First-principles data

- HgS$_{3}$Se$_{3}$Zn$_{5}$ in P3m1: GW (G₀W₀@r2SCAN) computed energy band gap 1.89 eV
- Cs2SnCl2I2 in I4/mmm, -0.8% biaxial strain in the (100) plane: PET-OMAD-S+D3(BJ) (machine-learned potential) V/N 38.2 Å^3/atom
- silicon dioxide in C2, -2.4% biaxial strain in the (010) plane, other dimensions held: HSE06 computed minimum direct band gap 7.593 eV [measured: unstrained SiO2 (P42/mnm): optical gap = 8.75 eV (single crystal, 290 K, optical absorption threshold)]
- HgSTe$_{3}$Zn$_{3}$ in R3m: HSE06 computed energy band gap 0.53 eV
- AlBaGaPo$_{4}$ in I222: r2SCAN D$_{calc}$ 6.590 g/cc, average nearest-neighbor distance ⟨d$_{NN}$⟩ 2.877 Å, lattice parameter a 6.921 Å, b 8.799 Å, unit-cell edge length c 8.854 Å, average bond length from Al to its 4 closest atoms 2.739 Å
- Li4BaSb2 in R-3m: PBEsol (remark: doubtful) ε$_{∞}$ (isotropic average) 10.09, directionally averaged long-wavelength refractive index 3.176
- BaMgSe$_{3}$Zn in Cmcm: rev-vdW-DF2 hole effective mass m$_{h}$* harmonically averaged over directions 0.447 m_0
- Rh$_{5}$Ti$_{3}$ in P4/mmm: PBEsol average DOS within approximately ±0.2 eV of the Fermi level 0.866 states/eV per atom
- CHf$_{3}$N$_{3}$Ti in Pmmm: HSEsol average DOS within approximately ±0.2 eV of the Fermi level 0.285 states/eV per atom
- CsAgSn2O3 in C2: r2SCAN (remark: doubtful) electron band mass 0.69 m_0
- ordered ZnS$_{0.5}$Se$_{0.5}$ in P$\bar{4}$m2, +0.8% biaxial strain in the (001) plane: LAK V/N 22.1 Å^3/atom
- LiFeI4 in I-4: PBEsol+SOC maximum local spin moment 3.456 Bohr magnetons, highest atom-resolved orbital moment m$_{L}$ in absolute value 0.131 Bohr magnetons